We ran r2SCAN+rVV10 on InAuSe2 in No. 121 and found that its formation energy is -0.43 eV/atom.
When CsSbSe2 in No. 14 is calculated with r2SCAN+rVV10, the formation energy is -0.85 eV/atom.
When Mg2P2Se6 in No. 148 is calculated with r2SCAN+rVV10, the formation energy is -0.73 eV/atom.
In the lab, VSi2 (P6422) shows a formation enthalpy of -112.4 kJ/mol (powder, high-temperature calorimetry). When VSi2 in No. 63 is calculated with r²SCAN, the formation energy is -0.28 eV/atom.
We ran r²SCAN on NiCuAl in P3m1 and found that its formation energy is -0.39 eV/atom.
We ran r²SCAN on Mn2Co3Al in Cmmm and found that its formation energy is -0.27 eV/atom.
We ran r2SCAN+U+rVV10 on 2H-CuYO2 and found that its formation energy is -2.66 eV/atom.
When ZnCN2 in I-42d is calculated with r²SCAN, the formation energy is -0.15 eV/atom.
We ran r²SCAN on Ru2ZrLu in No. 225 and found that its formation energy is -0.63 eV/atom.
When Sc6CN2 in No. 12 is calculated with r²SCAN, the formation energy is -1.15 eV/atom.
When Ag3Ca2 in No. 64 is calculated with r²SCAN, the formation energy is -0.26 eV/atom.
We ran r²SCAN on MoMgN2 in No. 194 and found that its formation energy is -0.69 eV/atom.
When Ta8Ti7LaC16 in No. 2 is calculated with PBEsol, the formation energy is -0.67 eV/atom.
When γ-Ni3Mo is calculated with r2SCAN+rVV10, the formation energy is -0.06 eV/atom.
When Ti3InC4 in Pm-3m is calculated with r²SCAN, the formation energy is -0.16 eV/atom.
When NbCoO4 in No. 109 is calculated with r2SCAN+rVV10, the formation energy is -2.22 eV/atom.